Calculated properties

| Crystal | Space group | experiment | Functional | Remark | Computed electronic band gap [eV] |
|---|---|---|---|---|---|
| Al1 Co2 Ge2 | P-3m1 | - | DFT-r2SCAN | - | 0.00 |
| LiSiSe2 | P2/c | - | DFT-HSE06 | - | 2.62 |
| As2 Se1 Zn4 | I-42d | - | DFT-HSE06 | - | 1.82 |
| Ag1 Cu1 S4 Sb2 | P2₁/m | - | DFT-HSE06 | - | 1.66 |
| GeO2 | Fddd | GeO2 (rutile, P42/mnm): band gap = 4.68 eV (10 K, optical absorption) | DFT-HSE06 | - | 5.32 |
| Cs8(N3)7(OH) | Pmm2 | - | DFT-HSE06 | - | 4.72 |
| orthorhombic perovskite cadmium hafnate | - | - | an optimally tuned hybrid with spin-orbit coupling | - | 4.56 |
| bismuth orthovanadate | P-43m | - | DFT-r2SCAN | - | 3.39 |
| Ba6 Cs1 Hf1 O18 Ru4 | P-3m1 | - | DFT-HSE06 | - | 0.00 |
| MgAu2TiO4 | C2/m | - | DFT-HSE06 | - | 1.32 |
| CsCaGeTe3 | P-31m | - | DFT-HSE06 | - | 2.31 |
| Cs2 Pd1 Te2 | Immm | - | DD-RSH-CAM with spin-orbit coupling | - | 1.56 |
| O32 Sn11 Ti4 W1 | Fmm2 | - | r²SCANh | - | 0.60 |
| Bi1 O8 Sb1 Sc2 | P2/c | - | an optimally tuned hybrid with spin-orbit coupling | - | 3.87 |
| Ag1 Li1 S3 Si1 | P2₁/c | - | DFT-HSE06 | - | 3.43 |
| Sm2GeSi | Amm2 | - | DFT-r2SCAN | 4f levels left out | 0.00 |